Calculated properties

compound  symmetry  case  expt.  method  theoretical energy gap [eV]
defect chalcopyrite CdGa2S4  I-4  -  band gap = 3.44 eV  r²SCAN+rVV10  2.74
AgI4Br5  C2  -  -  r²SCAN+rVV10  1.04
monoclinic LiKSi2O5  P21  -  -  HSE  6.64
tetragonal rubidium lithium manganese phosphide RbLiMn2P2  P4mm  -  -  r²SCAN+rVV10  0.52
cubic cesium antimonide  -  no spin  Cs3Sb (DO3, Fm-3m): band gap = 1.6 eV  GGA-PBE  0.62
pyrargyrite (silver thioantimonite)  -  -  band gap = 1.91 eV (single crystal, 300 K, optical absorption edge)  HSE  1.46
rhombohedral Au3PSe  R3m  -  -  HSE  0.00
NaCl-type lithium bromide  -  no spin  LiBr (Fm-3m): band gap = 7.6 eV  r²SCAN  5.87
triclinic cesium bismuth tin telluride Cs5BiSnTe3  P1  -  -  HSE  1.09
monoclinic NaK2SbS3  Cc  -  -  HSE  3.45
triclinic SbBr4Cl  P-1  -  -  HSE  1.88
ThTa2N4  Pmm2  -  -  r²SCAN  0.07
tetragonal potassium copper fluoride K3Cu4F13  I4/mmm  -  -  r²SCAN  0.00
LiCu3Br3Cl  R3m  -  -  HSE  2.88
tetragonal sodium silver chloride NaAgCl4  I4/mcm  -  -  HSEsol  1.62
orthorhombic thallium zinc sulfide Tl2ZnS2  Ibam  -  -  r²SCAN+rVV10  1.21
hexagonal barium titanium niobium sulfide Ba2TiNbS6  P-6m2  -  -  HSE  0.00
orthorhombic magnesium hafnium sulfide MgHfS3  Fddd  -  -  HSE  2.43
monoclinic lithium tin selenide Li2SnSe3  Cc  -  -  HSE  2.17
orthorhombic cesium hafnium selenide Cs2HfSe3  Cmcm  no spin  -  GGA-PBE  1.62
monoclinic barium molybdenum technetium oxide Ba3MoTc2O9  C2/m  -  -  r²SCAN+U  0.22
YMn3B2  P6/mmm  -  -  r²SCAN  0.00
TlAgCd2Se4  I-4  -  -  HSE  0.59
T-La2CuO4  I4/mmm  -  -  r²SCAN+rVV10  0.86
orthorhombic sodium barium cadmium phosphide Na2BaCdP2  Pmc21  -  -  HSE  0.89
monoclinic Nb2MnTeS3  Cc  -  -  r²SCAN+rVV10  0.43
trigonal strontium protactinium oxide SrPa2O6  P-3m1  -  -  r²SCAN  3.59
orthorhombic chromium titanium niobium oxide Cr2TiNbO8  Imm2  -  -  r²SCAN+U  0.08
orthorhombic BTO  Cmcm  -  BaTiO3 (P4mm): band gap = 3.3 eV (n-type)  r²SCANh  4.75
Mg3SiO4F2 norbergite  -  -  -  HSE  7.19
KPtIn2  Cmcm  -  -  r²SCAN  0.00
U5N4Te3  P4/mmm  -  -  GGA-PBE  0.00